Computed values

[PET-MAD-S 1.6 (machine-learned potential)] Ta₂VW₃ in Cmmm: formation energy = -0.08 eV per atom
[DFT (PBEsol)] MnFeCo₅Ni in P4/mmm: volume = 10.4 Å³ per atom
[PBE+D3(BJ)] LiCd in Fd3̄m, (111) surface plane, film thickness 11.2 Å: theoretical band gap = 0.00 eV
[DFT (PBE)] NbMoO4, sheet: theoretical band gap = 0.00 eV
[PET-OMat-S (machine-learned potential)] WMoTe₄ in Pmn2₁ (remark: doubtful: it includes the strain energy of another functional's geometry): formation energy = -0.15 eV per atom
[DFT (PBE)] Fe₃NiB₄ in Pm (remark: doubtful: it includes the strain energy of another functional's geometry): formation energy = -0.35 eV per atom
[HSE06 hybrid DFT] ScAgP₂S₆ in P3̄1c, sheet, 1-layer: electron affinity = 3.71 eV
[DFT (PBE)] Ba₂AlSbO₆ in P4/mmm, neutral oxygen vacancy (V_{O}) (next to 2 Sb), supercell size: 30 atoms: mean outward shift of the defect site's first shell of neighbours = -0.056 Å, largest shift of a host atom = 0.176 Å
[DFT (PBEsol)] B2 NiMn in Pm-3m: net magnetic moment = 2.14 μB per atom
[DFT (PBEsol)] MgS₂ in R3̄m, (112̄0) surface plane, film thickness 21.9 Å: electron affinity = 4.12 eV
[HSE06+D3(BJ)] hexagonal gadolinium sesquioxide, (0001) surface plane, film thickness 11.7 Å: net magnetic moment = 2.80 μB per atom
[r2SCAN meta-GGA] GeSb2Se2Te2 in R-3m, (10-11) surface, 10.6 Å film: electron affinity = 4.39 eV
[PW91] In in Fm-3m, (001) surface, 12.0 Å film: work function = 4.00 eV [expt.: In (I4/mmm): work function 4.12 eV]
[PET-OMat-S (machine-learned potential)] Ni₂GeSi in Pmn2₁, (100) surface plane, film thickness 10.1 Å: surface energy = 1.52 J/m²
[DFT (PBE)] AlIn3PAs2Sb in Pm: density = 4.873 g/cm³, mean distance to the nearest neighbour = 2.569 Å, lattice constant a = 6.114 Å, lattice constant b = 4.321 Å, lattice constant c = 8.694 Å, β of the conventional cell = 90.28 °
[DFT (PBE)] WSSe in R3m, sheet, 1-layer (remark: doubtful): electron affinity = 3.93 eV
[DFT (PBE)] hafnium zirconate (HfZrO₄) in P4̄m2: static dielectric constant = 115.8 [expt.: Hf0.5Zr0.5O2 (alloy, mixed orthorhombic/tetragonal): static permittivity 61 (298 K, 10 nm ALD film, oxygen-deficient (0.1 s ozone dose), 1 kHz, zero bias, small-signal capacitance)]
[DFT (PBE)] Mn₃Fe₃Ge₂ in Amm2: lattice constant a = 4.168 Å, lattice constant b = 5.156 Å, lattice constant c = 8.908 Å
[DFT (PBE)] beta-Si3N4 in P63/m, (0001) surface, 7.3 Å film (remark: doubtful: it includes the strain energy of another functional's geometry): surface energy = 2.70 J/m² [expt.: Si3N4 (phase not stated): mean surface energy 1.8 J/m² (powder, clean, not oxidised)]
[WC] Ga4SbAs3 in P-43m, neutral Ga-on-As antisite, 32-atom cell, from the pure elements (remark: doubtful: it includes the strain energy of another functional's geometry): formation energy = 1.65 eV
[r²SCAN+rVV10] L10 PdPt, (101) surface plane, film thickness 11.4 Å: work function = 5.54 eV
[rev-vdW-DF2] Ni₃Cl₅Br in Cm: mean spacing of the layers = 5.755 Å
[vdW-DF-C09] Ga₂Al₃P₄As in R3m, (112̄0) surface plane, film thickness 3.9 Å: theoretical smallest direct gap = 2.171 eV
[DFT (PBEsol)] ε-elemental iron, (0001) surface plane, film thickness 3.8 Å (remark: doubtful): work function = 4.00 eV [expt.: Fe (γ): work function 4.68 eV (relatively uncertain, photoemission)]
[AM05] AuIn4 in C2/m, (100) surface, 9.1 Å film: theoretical band gap = 0.00 eV
[r²SCAN+D3(BJ)] NbMoSe₄ in Cm, sheet, 2L: mean distance to the nearest neighbour = 2.547 Å, height between the outermost atoms = 9.720 Å, mean spacing of the layers = 6.361 Å
[r2SCAN meta-GGA] rutile TiO2 in P42/mnm, (101) surface, 12.5 Å film: ionization potential = 6.93 eV [expt.: TiO2 (P42/mnm): ionisation energy 7.36 eV (single crystal, (001) face, photoelectron spectroscopy)]
[DFT (PBE)] MoReS₂Te₂ in Imm2, (110) surface plane, film thickness 10.0 Å (remark: doubtful: it includes the strain energy of another functional's geometry): surface energy = 0.43 J/m²
[DFT (PBEsol)] W₃MoSi₈ in Immm, (010) surface plane, film thickness 3.9 Å: mean distance to the nearest neighbour = 2.494 Å, distance between the film's outermost nuclei = 2.469 Å, shortest distance between two atoms = 2.443 Å
[r2SCAN meta-GGA] CaCo2As2 in I4/mmm, neutral Co vacancy, 25-atom cell, from the pure elements (remark: doubtful: it includes the strain energy of another functional's geometry): formation energy = 0.30 eV
[rev-vdW-DF2] Cs₂PdPt₂Se₄ in Fmmm: theoretical smallest direct gap = 0.786 eV
[DFT (PBE)] CdZnO₂ in Cmmm: volume = 15.3 Å³ per atom